Simulation summary

According to HSE, triclinic TaS$_{8}$ [P1, no. 1] has a theoretical least direct gap of 1.34 eV. At the GGA-PBE level, orthorhombic Sc$_{2}$NiSi [Pmn2$_{1}$, no. 31] shows a net moment of 0.00 μB per atom. According to HSE, BaPtO3 [P63/mmc] has an energy of formation of -1.53 eV per atom. According to r2SCAN+U, CdFe2CrO6 [P1] has a volume of 10.7 Å³ per atom. According to r²SCAN, CaZr2N2 [R-3m] has an energy of formation of -1.37 eV per atom. At the r²SCAN level, LaAu2 [P-62m] (no spin) shows a shear modulus of 23 GPa and a Young's modulus of 63 GPa. According to r²SCAN, triclinic Cs$_{3}$Fe$_{4}$(PO$_{4}$)$_{4}$ [P1, no. 1] has a density of 3.59 g/cm³, a cohesive energy of 5.10 eV/atom and a states at Fermi level of 0.455 per eV per atom. At the r²SCAN level, MgCu4Sn-type YMgNi$_{4}$ shows a density of 6.90 g/cm³, an energy above competing phases of -46 meV/atom, a cohesive energy of 4.41 eV/atom and a states at Fermi level of 0.60 per eV per atom. At the r2SCAN+D4 level, B2H6 [P21/c] shows a density of 0.64 g/cm³. Experimentally, B2H6 (phase not stated) has a density of 0.577 g/cm³ (90 K, solid). At the r2SCAN+rVV10 level, tetragonal TlAgHgTe$_{2}$ [I$\bar{4}$m2, no. 119] shows a volume of 29.3 Å³ per atom. At the r2SCAN, from the Fermi surface level, cubic MgPd$_{2}$Ga [Fm$\bar{3}$m, no. 225] shows a mean plasma frequency of 7.80 eV. According to GGA-PBE, rhombohedral LiAlO$_{2}$ [R3m, no. 160] has a volume of 8.3 Å³ per atom. When LiAlO2 (P41212) is measured, the volume is 10.52 Å³/atom (diffraction). According to r²SCAN, orthorhombic Mn$_{4}$CrS$_{5}$ [Cmc2$_{1}$, no. 36] has a volume of 21.2 Å³ per atom. At the r²SCAN level, rhombohedral Mg$_{7}$Cd$_{3}$Tl$_{4}$ [R3, no. 146] shows a density of 6.75 g/cm³, an energy above competing phases of 35 meV/atom, a cohesive energy of 1.72 eV/atom and a states at Fermi level of 0.34 per eV per atom. According to r²SCAN, half-Heusler TiCoAs [F$\bar{4}$3m, no. 216] has a density of 7.00 g/cm³, an energy above competing phases of -153 meV/atom and a cohesive energy of 4.95 eV/atom. According to GGA-PBE, Gd2NiMnO6 [P21/c] has a volume of 11.3 Å³ per atom. At the optB86b-vdW level, hexagonal HgP$_{2}$ [P6$_{3}$mc, no. 186] shows a density of 6.32 g/cm³. At the r2SCAN+D4 level, triclinic (SO$_{2}$)(SOF$_{2}$) [P$\bar{1}$, no. 2] shows a net moment of 0.00 μB per atom. At the GGA-PBE level, tetragonal Nd$_{3}$MgRu$_{2}$ [P4/mmm, no. 123] shows a density of 7.38 g/cm³, an energy above competing phases of 71 meV/atom and a states at Fermi level of 0.76 per eV per atom. At the r²SCAN level, hexagonal PdBi [P6$_{3}$/mmc, no. 194] shows a density of 11.57 g/cm³, an energy above competing phases of -75 meV/atom, a cohesive energy of 3.49 eV/atom and a states at Fermi level of 0.42 per eV per atom. In the lab, PdBi (P63/mmc) shows a density of 11.88 g/cm³ (sobolevskite, X-ray density). At the r²SCAN level, BaGaSiH [P3m1] shows a density of 4.72 g/cm³, an energy above competing phases of -10 meV/atom and a cohesive energy of 3.50 eV/atom. At the r2SCAN+rVV10 level, hexagonal Na$_{3}$P shows an energy of formation of -0.47 eV per atom. In experiments on it, the formation enthalpy is -32 kcal/mol (Na3As type). At the r2SCAN+rVV10 level, TmAgTe2 [P2/m] shows a density of 7.27 g/cm³ and an energy above competing phases of 31 meV/atom. When TmAgTe2 (trigonal, CuScS2 type, P3m1) is measured, the density is 7.93 g/cm³ (X-ray). According to r²SCAN, Rb2LiWBr6 [R3m] has an energy of formation of -1.36 eV per atom.